Computed values

orthorhombic Sn$_{2}$PbSi (Pmm2, orthorhombic) was studied in PET-OMat-S (machine-learned potential), where its compression modulus equals 38 GPa.
Within MACE-MPA-0 (machine-learned potential), monoclinic Ba$_{2}$LaTaO$_{6}$ (C2/m, monoclinic) is found to have a compression modulus of 124 GPa.
In the lab, unstrained CoAl (Pm-3m) shows a bulk modulus of 162 GPa. Within PBE, β-cobalt aluminide (keeping the CoFe lattice) is found to have a compression modulus of 188 GPa.
cubic HfNF (F-43m, cubic) was studied in PBEsol, where its compression modulus equals 231 GPa.
Within PBE, GeSi3 (P-4m2) is found to have a compression modulus of 79 GPa.
monoclinic SnGeSi$_{2}$O$_{8}$ (P2/m, monoclinic) was studied in rigid-ion Morse (force field), where its compression modulus equals 274 GPa.
Measurements on NiAl (Pm-3m) find a bulk modulus of 158 GPa. Within EAM (force field), B2 nickel monoaluminide (Pm-3m, cubic) is found to have a compression modulus of 100 GPa.
Within MACE-MPA-0 (machine-learned potential), rhombohedral ZnHgSeTe (R3m, rhombohedral) is found to have a compression modulus of 41 GPa.
Within SevenNet-l3i5+D3(BJ) (machine-learned potential), Al4As3Sb (P3m1) is found to have a compression modulus of 64 GPa.
Within PET-OMat-S (machine-learned potential), rhombohedral ordered Ga$_{0.5}$Al$_{0.5}$Sb (R3m, rhombohedral) is found to have a compression modulus of 48 GPa.
In the lab, unstrained InSb (phase not stated) shows a bulk modulus of 47.9 GPa (77.6 K, from single-crystal elastic constants). cubic InSb (indium(III) antimonide) (F-43m, cubic) (keeping the GaSb lattice) was studied in LDA, where its compression modulus equals 108 GPa.
Within SevenNet-0 (machine-learned potential), IrCoNi2Si8 (Cm) is found to have a compression modulus of 160 GPa.
Within PET-OMat-S (machine-learned potential), trigonal CaMg$_{2}$As$_{2}$ (P-3m1, trigonal) is found to have a compression modulus of 49 GPa.
Sn3Ge3N8 (Pm) was studied in PET-MAD-S 1.6 (machine-learned potential), where its compression modulus equals 110 GPa.
trigonal Cu$_{2}$InAlSe$_{4}$ (P-3m1, trigonal) was studied in MACE-MPA-0 (machine-learned potential), where its compression modulus equals 54 GPa.
Within LDA, In4PN3 (P-43m) is found to have a compression modulus of 112 GPa.